Within PBEsol, NiAs-type titanium(II) telluride is found to have a formation energy of -0.69 eV per atom. MgB2SnO6 in R-3, No. 148 was studied in LDA, where its calculated band gap equals 4.09 eV. Within HSE06@PBE, SiO2 in P6222 is found to have a calculated band gap of 7.53 eV. Measurements on SiO2 (phase not stated) find a band gap of 9.0 eV (indirect). Within r²SCAN, strontium disilicide in R-3m, No. 166 is found to have a volume of 24.2 Å³ per atom. In the lab, SrSi2 (P4332) shows a volume of 23.26 Å³/atom (diffraction). half-Heusler ZrCoAs was studied in PBE, where its hole mass (harmonic mean over directions) equals 1.232 m_e, its shear modulus (Hill average) equals 81.13 GPa, its Young's modulus (Hill average) equals 206.6 GPa, its elastic constant C11 equals 269.9 GPa and its elastic constant C12 equals 92.52 GPa. Within PBE, a sheet of SnGeSb4Te8 (+1.6% uniaxial strain in its plane, at right angles to a shortest lattice vector, other dimensions held) is found to have an energy relative to the unstrained cell of 1.377 meV/atom and a uniaxial stress, positive in tension of 1.224 N/m. NbWV2O8 in Imm2, No. 44 was studied in PBEsol, where its formation energy equals -2.42 eV per atom. manganese aluminum in Pm-3m, No. 221 was studied in PBE, where its volume equals 12.9 Å³ per atom. In5Sn in R32, No. 155 was studied in PBE, where its density equals 6.905 g/cm³, its mean distance to the nearest neighbour equals 3.338 Å, its lattice constant a equals 5.959 Å, its lattice constant c equals 16.25 Å and its mean distance from the In site to its 12 nearest neighbours equals 3.400 Å. Within r²SCAN, MgHgZn3S5 in R3m (remark: doubtful: it includes the strain energy of another functional's geometry) is found to have a formation energy of -0.93 eV per atom. wurtzite carborundum (-2.25% uniaxial strain parallel to [11-20]) was studied in PBE, where its mean electronic relative permittivity equals 7.000 and its long-wavelength refractive index (mean over directions) equals 2.646. When unstrained SiC (2H, P63mc) is measured, the refractive index is 2.6686 (at 500 nm). When unstrained SiC (P63mc) is measured, the electronic permittivity is 6.51 (in the basal plane, long-wavelength limit of Cauchy fit to measured indices). WVS3Se in P3m1, No. 156 (biaxial ε_∥ = +1.6%, (0001) plane) was studied in PBE+D3(BJ), where its density of states within about 0.2 eV of the Fermi level equals 0.245 states/eV per atom, its spin polarisation near the Fermi level equals -41.67 %, its largest spin moment on one atom equals 0.681 μB, its energy relative to the unstrained cell equals 6.915 meV/atom and its mean in-plane stress, positive in tension equals 3.805 GPa. TiRu2IrO8 in Pmmm was studied in PBE, where its volume equals 10.8 Å³ per atom. Within PET-OMat-S (machine-learned potential), W2TiVO8 in Pmmm, No. 47 (remark: doubtful: it relaxed to a cell whose proportions differ from the given one's by over 8%; without LO-TO splitting) is found to have a highest zone-center phonon frequency of 881 cm⁻¹. Within PET-OMAD-S (machine-learned potential), ordered Sn0.4Si0.6C in R3m, No. 160 (remark: without LO-TO splitting) is found to have a highest zone-center phonon frequency of 859 cm⁻¹. Within PBE, In2PbP2 in Cmcm, No. 63 (remark: doubtful: the k-mesh, or the interpolation on it, may be too coarse) is found to have a density of states within about 0.2 eV of the Fermi level of 0.295 states/eV per atom.